## MnCo₂Ge (Fm-3m)
PBEsol results
near-Fermi-level density of states (DOS, window half-width ≈ 0.4 eV): 0.400 states/eV per atom
spin polarization near the Fermi level: 62.66 %
maximum local spin moment: 2.987 μB
experiment: ordered moment 3.25 μB (for Mn, XMCD)

## TaRuP (Pnma), Fe-on-Ru substitution (Fe(Ru)), sublattice concentration 1/8
HSE06 results
substitution energy: 1.60 eV

## Ag2CdGeS4 (Pmn21)
DD-RSH-CAM results
calculated largest energy gap near the Fermi level: 2.241 eV
calculated HOMO-LUMO gap: 2.241 eV
experiment: Ag2CdGeS4 (orthorhombic, Pna2_1, Pna21): band gap 2.32 eV

## La₄BiAs₂Te (P2/m), neutral vacant As site (Va(As)) (site 1 of 2), 32 atoms per supercell
r²SCAN results
near-Fermi-level density of states (DOS, window half-width ≈ 0.4 eV): 0.406 states/eV per atom

## LaCoAl₆ (P4/mmm), Zn-on-Al substitution (Zn(Al)) (5-fold site), sublattice concentration 1/24
r²SCAN results
lattice parameter a: 4.203 Å
lattice parameter c: 8.333 Å
mean dopant-site bond length (CN = 5): 2.569 Å
ΔV/V (per-atom volumes): -0.577 %

## SrAu₂SnS₄ (100) surface (I222), 16.2 Å thin film
r²SCAN results
calculated band gap Eg: 1.48 eV

## ZrIr₂Cu (P4/mmm), neutral vacant Cu site (Va(Cu)), 32-site supercell, all Δμ = 0 relative to the elemental phases
SevenNet-l3i5 (machine-learned potential) results
ΔEf: 1.57 eV

## Ni₃AgAl₄ (110) surface (P4/mmm), 6.1 Å thin film
LDA results
work function: 4.85 eV

## W₂MoS₄Te₂ (Cm)
PET-OMat-S+D3(BJ) (machine-learned potential) results
E_form: -0.68 eV/atom

## Mn₂GeI₆ (P-31m), isolated sheet, 2L
LDA (VWN) results
remark: not the ground state
maximum local spin moment: 4.428 μB

## Pd₅Ag₇ (100) surface (C2/m), 6.4 Å thin film
r²SCAN results
work function: 4.75 eV

## LaAgCuZn3 (P-6m2), neutral Zn vacancy, 36-atom cell
r²SCAN results
average nearest-neighbor outward relaxation at the defect site: -0.020 Å
largest displacement of a host atom: 0.099 Å

## Rb₂RhF₆ (11-20) surface (P-3m1), 5.9 Å thin film
HSE06 results
ionization energy: 7.43 eV

## Cu₄In₂SnSb (Pm)
PBEsol results
aggregate compressional wave velocity VP: 3.861 km s⁻¹
transverse wave speed cT in a polycrystalline solid: 1.848 km s⁻¹
Debye temperature from elastic constants: 237.9 K

## BaHgAsF (100) surface (P4/nmm), 4.4 Å thin film
HSE06 results
calculated band gap Eg: 1.10 eV

## PdCu₄Zn₅, (110) slab, around 8 Å in thickness
WC results
remark: doubtful
near-Fermi-level density of states (DOS, window half-width ≈ 0.2 eV): 0.409 states/eV per atom

## Zr3InCN (P-3m1), neutral Zr-on-In antisite, 36-atom cell, from the pure elements
PBEsol results
ΔEf: 1.25 eV

## 2H-NbS₂, F-on-S substitution (F(S)), sublattice concentration 1/16
HSE12s results
remark: doubtful: the cells may differ in a second way, such as a distortion that only some of them made, so their differences needn't come from the stated change
near-Fermi-level density of states (DOS, window half-width ≈ 0.4 eV): 0.465 states/eV per atom

## V₂MoCr (Fm-3m), Nb-on-Mo substitution (Nb(Mo)), sublattice concentration 1/8
PET-OMat-S (machine-learned potential) results
substitution energy: 0.56 eV

## Ba₂AuSn₃ (Fmmm), Pd-on-Au substitution (Pd(Au)), sublattice concentration 1/4
PBEsol results
substitution energy: -0.08 eV

## CaSb (11-20) surface (P6₃/mmc), 14.2 Å thin film
HSEsol+SOC results
calculated band gap Eg: 0.00 eV

## Lu₂O₃ (0001) surface (R-3c), 4.9 Å thin film
PBEsol results
surface energy γ: 1.58 J/m2

## Pt₈Pd (I4/mmm)
PBEsol results
average volume per atom: 15.0 Å³/atom

## HfZrN₂ (P6₃/mmc)
r²SCAN results
average volume per atom: 11.9 Å³/atom

## CoNiAl₆ (R3m)
BEEF-vdW results
near-Fermi-level density of states (DOS, window half-width ≈ 0.2 eV): 0.683 states/eV per atom
spin polarization near the Fermi level: -37.00 %
maximum local spin moment: 1.400 μB

## Cd2STe (Pmn21), (100) surface, 6.5 Å film
HSEsol results
calculated band gap Eg: 2.40 eV

## Pb4SSe2Te (R3m), (11-20) surface, 8.7 Å film
HSE03 results
ionization energy: 4.94 eV

## Au₅Ag₄In₃ (Cm), neutral Au-on-Ag antisite (Au(Ag)) (next to 3 Ag, 6 Au and 3 In), 36 atoms per supercell
r²SCAN results
remark: doubtful
near-Fermi-level density of states (DOS, window half-width ≈ 0.4 eV): 0.253 states/eV per atom

## Au₄Ag₅ (I4/mmm)
PET-OMat-S (machine-learned potential) results
remark: without LO-TO splitting
maximum zone-center phonon frequency (no LO-TO splitting): 141 cm⁻¹

## IrCu₇ (Pmmm)
PBEsol results
average volume per atom: 11.8 Å³/atom

## Y6BiSe5 (C2/m)
HSE03 results
near-Fermi-level density of states (DOS, window half-width ≈ 0.4 eV): 0.419 states/eV per atom

## CrAl₄ (100) surface (I4/m), 9.7 Å thin film
r²SCAN results
remark: doubtful
work function: 4.62 eV